First-principles data

HSE06 predicts that Cs3TaSe4 [No. 121] has a calculated band-gap energy of 3.1 eV.
GGA-PBEsol predicts that In6AlAs7 [No. 160] (constrained to the In6AlSb7 lattice) has a calculated band-gap energy of 0.0 eV.
PBEsol+DMFT predicts that MnAl3 [P42/mnm] (+1.6% biaxial strain in the (001) plane, other dimensions held) has a calculated band-gap energy of 0.0 eV. When unstrained MnAl3 (phase not stated) is measured, the band gap is 0 eV (metallic, no gap).
HSE06 predicts that RbMgP [No. 129] has a calculated band-gap energy of 2.3 eV.
evGW0@r²SCAN gives dicalcium aluminate (Ca2Al2O5) [No. 71] a calculated band-gap energy of 4.9 eV.
DD-r²SCANH predicts that NaLiNb2Se4 [P-3m1] has a calculated band-gap energy of 1.0 eV.
HSEsol gives Zr3Bi2Sn [No. 63] a calculated band-gap energy of 0.0 eV.
B3PW91 gives cobalt antimonate (CoSb2O6) [No. 162] a calculated band-gap energy of 2.8 eV. Measurements on CoSb2O6 (P42/mnm) find an optical gap of 1.82 eV (powder, UV-visible spectroscopy).
r²SCAN predicts that Ga2SbAs [No. 31] (remark: doubtful: the gap is so narrow that the bands may be crossed or inverted) has a calculated band-gap energy of 0.1 eV. Experiment gives GaAs0.5Sb0.5 (alloy, F-43m) a band gap of 0.81 eV.
HSE06+D3 predicts that C5H4F2OS2 [No. 15] (biaxially strained by +0.5% in the (100) plane) has a calculated band-gap energy of 4.5 eV.
HSE06 predicts that ScBi2SeS3Cl [No. 8] (biaxially strained by +1.5% in the (001) plane) has a calculated band-gap energy of 2.5 eV.
r²SCAN gives InBN2 [No. 12] a calculated band-gap energy of 0.5 eV.
HLE17 gives Mg2Mn2S3Se [No. 12] a calculated band-gap energy of 1.9 eV.
HSE06 gives HfSn3S6Se2 [No. 5] a calculated band-gap energy of 1.0 eV.
LDA gives CHI3 [P63] (at 3 GPa) a calculated band-gap energy of 1.8 eV.
HSE06@PBE gives CsSrH3 [No. 221] (uniaxially strained by +1% along [001]) a calculated band-gap energy of 3.8 eV.
GGA-PBEsol gives NbCu2Co [No. 123] a calculated band-gap energy of 0.0 eV.
HSE06 gives CuCo [No. 51] a calculated band-gap energy of 0.0 eV.
HSE06 gives GaB4P4Sb [Imm2] (remark: doubtful) a calculated band-gap energy of 0.4 eV.
LDA gives Hf4Ni3 [P6/mmm] (on the lattice of Ta4Ni3) a calculated band-gap energy of 0.0 eV.
LDA gives C10F4N4S4 [P21/c] (on the lattice of C10H4N4S4) a calculated band-gap energy of 1.2 eV.
GW (G₀W₀@PBE) gives a sheet of WMoO6 a calculated band-gap energy of 3.5 eV.
GW (G₀W₀@r²SCAN) gives orthorhombic lead zirconate (biaxially strained by +3% in the (001) plane, cell otherwise fixed) a calculated band-gap energy of 3.5 eV.
HSE06 gives Sc2CoSn [No. 123] a calculated band-gap energy of 0.0 eV.